Calculated properties

Tl4SiCS6 (P-1) / r2SCAN+rVV10 / calculated energy band gap 1.76 eV
CuPSe2 (C2/c) / HSE06 hybrid DFT / calculated energy band gap 1.27 eV
Cd6TiO8 (Fm-3m, no. 225) / HSE06 hybrid DFT / calculated energy band gap 1.67 eV
In4TiSe4S4 (R3m, no. 160) / HSE06 hybrid DFT / calculated energy band gap 1.27 eV
YBi2ScO8 (C2/c, no. 15) / HSE06 hybrid DFT / calculated energy band gap 2.41 eV
Cu16InB15S32 (P-4, no. 81) / r2SCAN meta-GGA / calculated energy band gap 1.99 eV
BaSrZnGaPO3 (P4/nmm, no. 129) / HSE06+D3 / calculated energy band gap 1.80 eV
Mg6Pd5HfBr36 (P321, no. 150) / HSE06 hybrid DFT / calculated energy band gap 2.10 eV
lacunar spinel GaNb4Se8 / r2SCAN meta-GGA / calculated energy band gap 0.00 eV; vs observed: band gap = 0.12 eV (cubic lacunar spinel (high-temperature phase), single crystal, four-probe dc resistivity)
CaBeSi2P4 (Pc) / HSE06 hybrid DFT / calculated energy band gap 2.22 eV
Cd11Zn4InPTe15 (Cm, no. 8) / HSEsol / calculated energy band gap 1.51 eV
BeZrI6 (Cm) / HSE06 hybrid DFT / calculated energy band gap 2.71 eV
ordered CdTe0.25Se0.75 (Pmm2, no. 25) / r2SCAN+rVV10 / calculated energy band gap 0.83 eV
ordered Sn0.5Ge0.5F2 (P212121, no. 19) / r2SCAN+rVV10 / calculated energy band gap 3.66 eV
Ca2Be3SnAs4 (R-3m) / HSE06 hybrid DFT / calculated energy band gap 0.19 eV
TaMo4ReS12 (P-6, no. 174) / HSE06 hybrid DFT / calculated energy band gap 1.09 eV
Bi4Ti3O12 (Cc, no. 9) / HSE06 hybrid DFT / calculated energy band gap 3.79 eV; vs observed: Bi4Ti3O12 (phase not stated): band gap = 3.1 eV
BiCu3S3 (P212121, no. 19) / HSE06 hybrid DFT / calculated energy band gap 1.55 eV; vs observed: optical gap = 1.45 eV (approximate value)
KGaTe2 (C2/c, no. 15) / HSE06 hybrid DFT / calculated energy band gap 2.12 eV
RbB4CN3 (P-62m, no. 189) / HSE06 hybrid DFT / calculated energy band gap 1.49 eV
AuPO3 (C2/c, no. 15) / HSE06 hybrid DFT / calculated energy band gap 2.58 eV
Si37C35 (P3m1, no. 156) / r2SCAN meta-GGA / calculated energy band gap 2.03 eV
K2P3 (Fmmm, no. 69) / r2SCAN+rVV10 / calculated energy band gap 0.87 eV
zinc-blende GaSb / r2SCAN meta-GGA / calculated energy band gap 0.39 eV; vs observed: band gap = 0.67 eV (zincblende, 300 K)